| formula | space group | observed | method | volume [Å³/atom] |
|---|---|---|---|---|
| rock-salt HfN | Fm-3m | volume 11.53 Å³/atom (diffraction) | PBE | 11.7 |